Computed values

We ran DFT-HSE06 on tetragonal BaLaFeHfO6 in I-4, #82 (remark: not the ground state) and found that its computed energy gap is 3.3 eV. When MgSiN2 in Cm is calculated with DD-r2SCANH, the computed energy gap is 4.6 eV. In the lab, MgSiN2 (Pna21) shows a band gap of 5.6 eV (X-ray emission and absorption). When SrTa2O6 in C2/m (+1.5% biaxial strain in the (100) plane, other dimensions held) is calculated with DFT-HSE06, the computed energy gap is 5.7 eV. Experimentally, unstrained SrTa2O6 (Pnma) has a band gap of 4.4 eV (powder, diffuse-reflection absorption spectroscopy). When tetragonal GaAsS4 in I-4, #82 is calculated with HISS+SOC, the computed energy gap is 3.6 eV. We ran HSE12 on trigonal MgBi2O6 in P-31m, #162 and found that its computed energy gap is 2.2 eV. Measurements on MgBi2O6 (P42/mnm) find a band gap of 1.8 eV (approximate, n-type conducting). When triclinic C3H3N7S3 in P-1, #2 (at 4.5 GPa) is calculated with HISS, the computed energy gap is 1.4 eV. When rhombohedral Sr2CuO2I in R-3m, #166 is calculated with sX-LDA, the computed energy gap is 3.6 eV. When monoclinic Mg2Zn4Se5Te in Cm, #8 (+2% biaxial strain in the (100) plane, other dimensions held) is calculated with GW (G0W0@r2SCAN), the computed energy gap is 2.4 eV. When Pb6STe5 in C2/m is calculated with DFT-HSE06, the computed energy gap is 1.1 eV. We ran rVV10 on trigonal SiBi4Se7 in P-3m1, #164 (-4.5% biaxial strain in the (0001) plane, other dimensions held) and found that its computed energy gap is 0.2 eV. We ran optPBE-vdW on orthorhombic Lu4SeS3 in Cmmm, #65 and found that its computed energy gap is 0.0 eV. When monoclinic MoVPt2S8 in P2, #3 (on the lattice of MoVPt2Se8) is calculated with DFT-HSE06 (remark: doubtful), the computed energy gap is 0.8 eV. When orthorhombic Cu3InSe6 in Cmmm, #65 is calculated with DFT-r2SCAN, the computed energy gap is 0.0 eV. When orthorhombic GeSi5 in Fmm2, #42 is calculated with DFT-r2SCAN, the computed energy gap is 0.4 eV. We ran DFT-HSE06 on tetragonal CdMnGe in P4/nmm, #129 (on the lattice of CdMnSi) and found that its computed energy gap is 0.0 eV. When trigonal Lu2O in P-3m1, #164 is calculated with HSE12s, the computed energy gap is 0.0 eV. We ran DFT-PBEsol on tetragonal CaRuCuSi2 in I-4m2, #119 (-1.5% biaxial strain in the (001) plane, other dimensions held) and found that its computed energy gap is 0.0 eV. We ran DFT-r2SCAN on GdPd2In3 in P6/mmm and found that its computed energy gap is 0.0 eV. When Hg2Ge2PAs3 in C2 is calculated with TASK, the computed energy gap is 0.0 eV. When TiNbN2 in P4/mmm is calculated with DFT-HSE06, the computed energy gap is 0.0 eV. When Sr2TeSe2 in I4/mmm is calculated with DFT-HSE06, the computed energy gap is 1.4 eV. When orthorhombic Ba2GaBi2 in Cmc2_1, #36 is calculated with DFT-PBEsol, the computed energy gap is 0.0 eV. We ran M11-L on C5FeO5 in C2/c (at 0.5 GPa) and found that its computed energy gap is 3.3 eV. When triclinic C12H8Br2AuN4 in P-1, #2 (at 2.5 GPa) is calculated with HSE06+D3(BJ), the computed energy gap is 0.0 eV. When trigonal Ga2SSe2 in P-3m1, #164 is calculated with HSE06+D3(BJ), the computed energy gap is 0.5 eV. When cinnabar-type HgSe in P3221 (+2.4% shear strain between [11-20] and [1-100]) is calculated with GW (G0W0@HSE06), the computed energy gap is 1.7 eV. Experiment gives unstrained HgSe (F-43m) a band gap of 0.0 eV (zero-gap material). When monoclinic Zn8SeS3Te4 in C2, #5 is calculated with DFT-HSE06, the computed energy gap is 2.4 eV. We ran DFT-HSE06 on tetragonal ScPdNS in P4/mmm, #123 and found that its computed energy gap is 0.0 eV. When anatase-type zirconium oxide in I4_1/amd, #141 is calculated with GW (G0W0@PBEsol), the computed energy gap is 5.7 eV. In experiments on ZrO2 (phase not stated), the band gap is 5.8 eV. We ran DFT-r2SCAN on orthorhombic Ba2RhPdSn4 in Amm2, #38 (-3% biaxial strain in the (100) plane) and found that its computed energy gap is 0.0 eV. We ran DFT-r2SCAN on hexagonal Sc3Ir2Hg3 in P-62m, #189 (on the lattice of Sc3Ir2Ag3) and found that its computed energy gap is 0.0 eV. When wurtzite indium monophosphide (-2.4% biaxial strain in the (10-10) plane) is calculated with DFT-HSE06, the computed energy gap is 1.6 eV. As measured, InP (P63mc) has a band gap of 1.42 eV (nanostructure, 300 K, photoluminescence).